Simulation summary

[HSE06] GaAlAsSb (R3m), (11-20) surface, 8.5 Å film: calculated min. direct gap = 1.582 eV
[rSCAN] defect chalcopyrite CdGa₂Se₄ (I4̄) (remark: doubtful: it includes the strain energy of another functional's geometry): formation enthalpy = -0.7 eV per atom
[PET-OMat-S (machine-learned potential)] PdCuSi₂Ge₂ (R3m): volume = 17 Å³ per atom
[r²SCAN] CaH₂GeO₄ (I4̄2d): mass per unit volume = 3.630 g/cm³, average nearest-neighbor distance = 1.430 angstrom, cell length a = 7.090 angstrom, c-axis length = 6.506 angstrom, mean Ca–neighbor distance (8 nearest neighbors) = 2.509 angstrom
[HSE06@PBE] BN (P6̄m2), two-dimensional crystal, 3 layers thick: ionisation energy = 6.6 eV
[HSE06@PBE] sinoite (Si₂N₂O): calculated E_gap = 6.5 eV
[PBE] hcp Zn (P63/mmc), (0001) surface, 14.8 Å film: average nearest-neighbor distance = 2.656 angstrom, geometric slab thickness excluding atomic radii = 12.17 angstrom, closest atom–atom distance = 2.656 angstrom
[PBE] MgZnAl₄O₈ (F4̄3m) (remark: doubtful: it includes the strain energy of another functional's geometry): formation enthalpy = -2.8 eV per atom
[PET-OMat-S (machine-learned potential)] PtSeTe (P3m1), neutral Se_Pt center, supercell size: 27 atoms, reference: pure elements: energy of formation = 1.8 eV
[LDA] α-SnO: volume = 17 Å³ per atom; vs observed: volume = 17.48 Å³/atom (diffraction)
[PBEsol] NaLiTa₂O₆ (R3), Mg_Li center, 1 in every 4 substituted (remark: doubtful): total magnetic moment per cell = 0.248 Bohr magnetons, highest spin magnetic moment among all atomic sites = 0.054 Bohr magnetons
[Stillinger-Weber (force field)] CdZnSeTe (R3m): volume = 28 Å³ per atom
[LDA] CdBiS2Br (C2/m), (010) surface, 8.0 Å film: ionisation energy = 6.3 eV
[PBE] ordered Zr₀.₅Ti₀.₅Si₂ (F222): volume = 15 Å³ per atom
[PBE] ZrNbZn2 (Amm2), (010) surface, 9.5 Å film: density of states within about 0.2 eV of the Fermi energy = 1.048 states/eV per atom
[HSEsol] SnBiSbTe₄ (R3m), two-dimensional crystal, 2 layers thick: calculated E_gap = 0.7 eV